{"compound": "defect chalcopyrite HgGa₂Se₄", "system": "+3% uniaxial strain along [001], other dimensions held", "method": "GLLB-SC", "hole mass (harmonic mean over directions) [m_e]": 0.312}
{"compound": "orthorhombic KNbO₃", "system": "at 7.5 GPa", "method": "AM05", "remark": "doubtful", "hole mass (harmonic mean over directions) [m_e]": 1.427}
{"compound": "CH4N2S", "space_group": "P21/c", "method": "r²SCAN+D4", "hole mass (harmonic mean over directions) [m_e]": 3.451}
{"compound": "MgCu₂GeSe₄", "space_group": "#121", "method": "N12", "hole mass (harmonic mean over directions) [m_e]": 0.186}
{"compound": "Cs₂PdCdBr₆", "space_group": "#139", "method": "TASK", "hole mass (harmonic mean over directions) [m_e]": 2.647, "median energy of the optical transitions [eV]": 7.851}
{"compound": "ordered Ga₀.₈Al₀.₂As", "space_group": "#82", "system": "+1.5% biaxial strain in the (001) plane", "method": "PBEsol", "hole mass (harmonic mean over directions) [m_e]": 0.080, "energy relative to the unstrained cell [meV/atom]": 3.333, "mean in-plane stress, positive in tension [GPa]": 1.573}
{"compound": "3R-WS₂", "space_group": "#160", "method": "r²SCAN+D3(BJ)", "hole mass (harmonic mean over directions) [m_e]": 0.640, "observed": "WS2 (single layer, P63/mmc): hole mass = 0.4 m_e (monolayer, film, 110 K, ARPES)"}
{"compound": "SiF4", "space_group": "C2/c", "system": "+2% biaxial strain in the (001) plane, other dimensions held", "method": "rVV10", "remark": "doubtful", "hole mass (harmonic mean over directions) [m_e]": 7.398}
{"compound": "MgCd3SeTe3", "space_group": "R3m", "method": "PBEsol", "hole mass (harmonic mean over directions) [m_e]": 0.195}
{"compound": "BaBi₂HfO₆", "space_group": "#146", "system": "+2.25% shear strain between [0001] and [1-100]", "method": "LDA", "remark": "doubtful", "hole mass (harmonic mean over directions) [m_e]": 2.042}
{"compound": "N₂O", "space_group": "#62", "system": "+1.12% shear strain between [001] and [100]", "method": "rev-vdW-DF2", "remark": "doubtful", "hole mass (harmonic mean over directions) [m_e]": 7.445}
{"compound": "ordered LiGa₀.₅Al₀.₅O₂", "space_group": "#31", "method": "rSCAN", "remark": "doubtful", "hole mass (harmonic mean over directions) [m_e]": 2.539}
{"compound": "Sc₃SbSe₂Te₄", "space_group": "#6", "method": "rev-vdW-DF2", "hole mass (harmonic mean over directions) [m_e]": 0.684, "median energy of the optical transitions [eV]": 2.673}
{"compound": "ZnBH₅", "space_group": "#15", "method": "HSE06", "remark": "doubtful", "hole mass (harmonic mean over directions) [m_e]": 1.599}
{"compound": "HfZrPdS₆", "space_group": "#1", "system": "+2% biaxial strain in the (010) plane, other dimensions held", "method": "rev-vdW-DF2", "hole mass (harmonic mean over directions) [m_e]": 0.651, "energy relative to the unstrained cell [meV/atom]": 9.079, "mean in-plane stress, positive in tension [GPa]": 3.592}
{"compound": "CSe₂", "space_group": "#136", "system": "at 1 GPa", "method": "LDA", "remark": "doubtful", "hole mass (harmonic mean over directions) [m_e]": 0.747}